At the GGA-PBEsol level, Ag₅Cu₄ (Fmm2) shows an elastic Debye temperature of 266.8 K.
According to PET-MAD-S 1.6+D3(BJ) (machine-learned potential), As₄CdGeSiZn (I4̄) has an elastic Debye temperature of 302.9 K.
At the PET-OMat-S (machine-learned potential) level, Al2GaTe3 (C2/m) shows an elastic Debye temperature of 239.6 K.
At the MACE-MPA-0 (machine-learned potential) level, AlIn₄PSb₄ (Imm2) shows an elastic Debye temperature of 204.2 K.
According to PET-OMat-S (machine-learned potential), Au₂Mg₃Y₂ (Cmmm) has an elastic Debye temperature of 176.4 K.
According to PET-MAD-S 1.6+D3(BJ) (machine-learned potential), As₃GaIn₆Sb₄ (Cm) has an elastic Debye temperature of 216.1 K.
At the HSE06 level, B31 NiSi shows an elastic Debye temperature of 434.2 K. In experiments on it, the Debye temperature is 497 K (single crystal, calorimetric, T^3 term of the low-temperature specific heat).
According to GGA-PBEsol, Sb₂SiZn (I4̄2d) has an elastic Debye temperature of 274.8 K.